Computed values

DFT (r2SCAN) gives Hf4Nb3Pt in P4/mmm a density ρ of 12.76 g/cm³, an E_coh per atom of 6.51 eV atom⁻¹ and a total DOS at the Fermi energy of 1.46 per eV per atom.
DFT (r2SCAN) gives NaCuHfSe3 in Cmcm a r2SCAN-calculated ε_inf of 8.63.
DFT (PBEsol) gives SrCa8P in P-3m1 (wavelength: 532, thickness: 10) a color coordinate a* of -1, a b* of 15, a chroma √(a*² + b*²) of 15, a solar absorptance α_s (flat surface) of 39 %, a luminous transmittance in daylight (10 nm film) of 62 % and a width of the energy window where the principal components of Re ε differ in sign of 0.00 eV.
r2SCAN+rVV10 gives Cu2TiGa in Fm-3m a formation enthalpy of -0.28 eV atom⁻¹.
DFT (PBEsol) predicts that Pd8Pt11Zn5 in P4/mmm has a net spin moment of 0.00 Bohr magnetons per atom.
r2SCAN+rVV10 gives Rb5Sb4 in C2/m a transparency bandwidth above the lowest plasmon energy of 1.27 eV, a width of the energy window where the principal components of Re ε differ in sign of 0.23 eV, a chroma √(a*² + b*²) of 6, a L* colour parameter of 56, a color coordinate a* of 5 and a b* of -3.
r2SCAN+rVV10 predicts that cotunnite-type PbBr2 has a net spin moment of 0.00 Bohr magnetons per atom.
hybrid DFT (HSE06) gives CsGaSBr2 in Pca2_1 a computed energy band gap of 4.37 eV.
hybrid DFT (HSE06) gives Li2Ge3ON4 in P2_1 a computed E_g (direct) of 4.47 eV.
r2SCAN+rVV10 predicts that Na2PtTe2 in Immm has a volume of 26.9 A^3/atom.
DFT (r2SCAN) gives Rh2Pd2Be3Al in P4/mmm a formation enthalpy of -0.71 eV atom⁻¹.
r2SCAN+rVV10 gives KSnS in P-3m1 a computed energy band gap of 0.00 eV.
HSE06, on the structure from r2SCAN predicts that ScBeAsSe in P3m1 has a high-frequency dielectric constant (HSE06) of 10.07.
Experiment gives HoVO4 (I41/amd) a band gap of 3.79 eV (optical absorption). hybrid DFT (HSE06) gives HoVO4 in I41/a (remark: 4f levels left out) a computed energy band gap of 4.31 eV.
anisotropic Eliashberg theory in PBEsol predicts that NaAuIn2 in Cmcm has a critical temperature within the anisotropic Migdal–Eliashberg formalism of 0.0 K.
hybrid DFT (HSE06) gives ZnGa2O4 in Imma a computed energy band gap of 3.37 eV.
In experiments on BaCuF4 (Cmc21), the volume is 14.46 Å³/atom (diffraction). r2SCAN+rVV10 predicts that BaCuF4 in Cmc2_1 has a volume of 14.1 A^3/atom.
DFT (r2SCAN) predicts that Cs2KGeF7 in P4/mbm has a net spin moment of 0.00 Bohr magnetons per atom.
DFT (r2SCAN) gives CaCuIn2 in Cmcm a net spin moment of 0.00 Bohr magnetons per atom.
DFT (r2SCAN) gives K2SeO3 in P-3 a volume of 18.9 A^3/atom.
r2SCAN+U predicts that Ni3CoO6 in R3 has a density ρ of 6.12 g/cm³ and a total DOS at the Fermi energy of 0.28 per eV per atom.
DFT (r2SCAN) gives LiB in P6_3/mmc a formation enthalpy of -0.22 eV atom⁻¹.
DFT (r2SCAN) predicts that Rb2CaH4 in I4/mmm has a net spin moment of 0.00 Bohr magnetons per atom.
hybrid DFT (HSE06) gives NaCdP in Pnma a volume of 21.0 A^3/atom.
hybrid DFT (HSE06) gives GaTeI in P3m1 a computed energy band gap of 1.70 eV.
hybrid DFT (HSE06) gives Tl2ZnF4 in I4/mmm a net spin moment of 0.00 Bohr magnetons per atom.
rev-vdW-DF2 predicts that BaSrI2F2 in P4mm has a computed E_g (direct) of 3.92 eV.
DFT (PBEsol) gives Li3Au2Ga3 in P-4m2 a density ρ of 8.72 g/cm³ and a total DOS at the Fermi energy of 0.25 per eV per atom.
hybrid DFT (HSE06) gives TlCuZrS3 in Cmcm a computed E_g (direct) of 1.57 eV.
DFT (PBEsol) predicts that TaP in I4_1md has a thermal pressure coefficient at 300 K (PBEsol) of 3.31 MPa/K and an absolute value of the average CLTE at 300 K, calculated with PBEsol of 5.1 ppm/°C.
r2SCAN+rVV10 predicts that ordered AuBr0.5Cl0.5 in I4_1md has a net spin moment of 0.00 Bohr magnetons per atom.
DFT (r2SCAN) gives Zn2Al in P6_3/mmc a volume of 14.9 A^3/atom.